Relaxed structures from a DFT study of Hf on Al's site in MgAl2O4 (Fd-3m)

They can include metastable forms and reference structures, such as a clean host or a free molecule. Learned potentials proposed many of the starting structures, and made any amorphous part.

A periodic cell (Al23HfMg12O48, charge -1, atomic moments summing to 1.4 μB), relaxed in r2SCAN with forces of up to 0.25 eV/Å left:
84
Lattice="-8.0847 -4.0424 4.0424 -4.0424 4.0424 8.0847 -4.0424 8.0847 -4.0424" pbc="T T T"
Al -6.074 8.09 -2
O -5.938 6.195 -1.903
Al -3.979 6.16 -1.941
O -9.913 3.992 -0.146
Al -8.019 4.043 -0.064
O -6.004 7.977 -0.08
Al -2.019 2.023 -0.004
O -7.949 5.911 0.043
Al -6.061 6.063 -0.001
O -4.175 6.217 -0.044
O -3.929 1.911 0.104
O -6.119 4.15 0.078
Mg -11.176 4.953 0.95
Mg -7.075 1.021 1.008
Mg -7.107 9.098 1.062
O -7.938 4.093 1.829
O -3.939 0.111 1.909
O -2.141 1.913 1.911
O -6.185 5.932 1.901
Al -8.144 5.967 1.94
O -8.301 7.822 1.902
O -10.121 2.007 2.004
Al -4.04 2.022 2.021
Al -6.049 4.037 1.999
O -10.087 6.079 2.037
Al -10.033 0.09 2.092
O -5.939 2.13 2.131
O -4.142 3.932 2.133
O -8.152 -0.105 2.164
O -12.27 3.992 2.212
Mg -5.049 -1.02 3.035
Mg -9.032 3.132 3.093
Mg -5.105 7.072 3.067
O -8.345 5.856 3.779
O -10.221 7.822 3.824
O -8.203 -1.931 3.921
O -4.152 2.132 3.938
O -5.953 3.934 3.931
O -9.96 -0.105 3.973
Al -8.082 0 4.042
Al -6.061 2.021 4.047
Al -4.043 4.043 4.045
Al -10.185 5.967 3.98
Hf -8.081 8.079 4.044
O -6.204 0.106 4.112
Al -12.19 4.042 4.106
O -7.962 1.931 4.163
O -10.296 4.093 4.188
O -12.081 5.911 4.176
O -5.942 8.349 4.262
O -7.823 10.307 4.303
Mg -11.117 1.021 5.049
Mg -7.09 5.085 5.035
Mg -11.062 9.097 5.018
O -8.012 0.106 5.92
O -10.223 5.932 5.939
Al -6.131 -0.09 5.994
O -6.168 1.88 5.956
O -12.046 4.15 6.006
O -3.93 4.152 5.955
Al -8.078 2.02 6.064
Al -10.126 4.037 6.077
Al -12.125 6.063 6.063
O -12.205 7.977 6.121
Al -14.125 8.09 6.05
O -9.994 2.129 6.186
O -8.193 3.933 6.172
O -14.029 6.194 6.187
O -5.953 6.205 6.171
O -7.862 8.349 6.184
Mg -9.058 7.072 7.021
Mg -9.09 -1.02 7.076
Mg -5.033 3.002 7.092
O -8.186 2.132 7.973
O -9.992 3.932 7.983
O -12.169 6.217 7.95
Al -10.104 2.021 8.084
Al -8.079 4.043 8.082
Al -14.066 6.16 8.146
O -10.216 0.111 8.186
O -12.021 1.911 8.195
O -6.17 4.152 8.195
O -10.214 1.913 9.983
Al -12.129 2.023 10.105

A periodic cell (Al23HfMg12O48, charge -1), relaxed in DD-RSH-CAM with forces of up to 0.19 eV/Å left:
84
Lattice="-8.0847 -4.0424 4.0424 -4.0424 4.0424 8.0847 -4.0424 8.0847 -4.0424" pbc="T T T"
O -5.939 6.191 -1.914
Al -3.959 6.18 -1.935
O -3.76 4.386 -1.823
O -9.952 3.955 -0.141
Al -8.034 4.024 -0.061
O -6.002 7.972 -0.114
Al -1.994 2.03 0.013
O -7.964 5.916 0.041
Al -6.058 6.055 -0.017
O -4.181 6.244 -0.045
O -3.915 1.921 0.116
O -6.13 4.157 0.068
Mg -7.069 1.037 1.009
Mg -11.146 4.99 0.972
Mg -7.103 9.088 1.028
O -7.936 4.103 1.803
O -3.938 0.128 1.903
O -2.137 1.917 1.913
O -6.193 5.945 1.887
Al -8.155 5.982 1.904
Al -2.037 0.004 2.032
O -10.103 2.028 1.96
Al -4.038 2.039 2.016
Al -6.051 4.053 1.997
O -10.091 6.144 2.044
O -8.257 7.859 2.005
Al -9.998 0.085 2.116
O -5.934 2.153 2.139
O -4.146 3.945 2.137
O -8.129 -0.095 2.189
O -12.264 3.979 2.184
Mg -5.059 -0.998 3.028
Mg -9.021 3.146 3.087
Mg -5.066 7.053 3.064
O -8.355 5.837 3.701
O -10.179 7.875 3.849
O -4.154 2.155 3.934
O -5.948 3.957 3.936
O -8.168 -1.907 3.952
O -9.915 -0.093 3.991
Al -10.2 5.976 3.988
Al -8.05 0.014 4.068
O -6.176 0.138 4.145
Al -6.055 2.054 4.058
Al -12.191 4.045 4.096
Al -4.046 4.058 4.051
O -7.942 1.949 4.176
O -10.303 4.111 4.177
O -12.082 5.913 4.169
Hf -8.065 7.918 4.199
O -5.964 8.308 4.265
O -7.891 10.138 4.274
Mg -11.117 1.025 5.031
Mg -11.121 9.094 5.047
Mg -7.104 5.159 5.066
O -7.985 0.143 5.937
Al -6.097 -0.042 6.029
O -6.153 1.905 5.97
O -12.063 4.14 5.983
O -3.911 4.152 5.961
O -10.287 5.898 5.956
Al -8.072 2.043 6.068
Al -10.134 4.039 6.076
Al -12.147 6.042 6.072
O -12.241 7.957 6.139
Al -14.141 8.076 6.058
O -9.996 2.143 6.19
O -8.2 3.94 6.182
O -14.051 6.172 6.196
O -5.87 6.184 6.239
Mg -9.038 7.066 6.97
Mg -9.085 -0.999 7.067
Mg -5.03 3.033 7.103
O -12.2 6.203 7.948
O -8.193 2.151 7.974
O -9.994 3.93 7.984
Al -10.101 2.026 8.09
Al -8.083 4.064 8.079
Al -14.087 6.126 8.143
O -10.215 0.119 8.197
O -12.001 1.91 8.217
O -6.169 4.161 8.214
O -10.206 1.906 9.99
Al -12.103 2.023 10.134
